Calculated properties

Task: estimate the Stillinger-Weber (force field) result for the S2SeTe2Zn5 (010) surface (Imm2) (8.2 Å thick).
Answer: surface energy γ 0.9 J m-2

Q: What does DFT-PBE give for hcp Ag (P6_3/mmc)?
A: The unit-cell parameter a is 2.933 angstrom and the cell parameter along the c axis is 4.804 angstrom.
Experimentally, it has a = 2.93, c = 4.79 Å (diffraction).

Q: What does DFT (LDA) give for BaS2Sn (P2_1/c)?
A: The calculated bandgap energy is 1.7 eV.
When it is measured, the band gap is 2.4 eV (monoclinic).

Task: estimate the DFT-PBE result for C substituting for N in a sheet of BN (25% C).
Answer: electron affinity χ 5.2 eV

Task: estimate the LDA (VWN) result for a sheet of ScSbSeTe2 (R3m) (3 layers) (remark: doubtful).
Answer: DOS near E_F (about ±0.2 eV) 0.170 states/eV per atom

Task: estimate the HSE06@PBE result for a two-dimensional structure of ordered HfS0.75Se1.25 (Cm) (number of layers: 1).
Answer: electron affinity χ 4.7 eV

Q: What does PET-OMat-S+D3(BJ) (machine-learned potential) give for Pb at the Sc position in zinc-blende NSc (F-43m) (on 1 of 16 sublattice sites)?
A: The substitutional energy is 4.9 eV.

Task: estimate the DFT-PBE result for Au3NbSSe3 (R3m).
Answer: bulk modulus B_0 32 GPa

Q: What does RPBE give for CrFeS2 (P-3m1) (remark: doubtful: the average over energy may be far from the value at the Fermi level itself, and can even change the other way)?
A: The spin polarisation of the electronic states near the Fermi level is -75.07 %.

Task: estimate the DFT-PBEsol result for the (100) surface of Ti2NiSn (Ama2) (9.1 Å film).
Answer: work function φ 4.2 eV

Task: estimate the PET-OMat-S (machine-learned potential) result for ordered Cd0.5Hg0.5S (R3m).
Answer: mean atomic volume 27 Å³/atom

Task: estimate the rVV10 result for ordered W0.5Mo0.5O3 (Pm).
Answer: bulk modulus B_0 65 GPa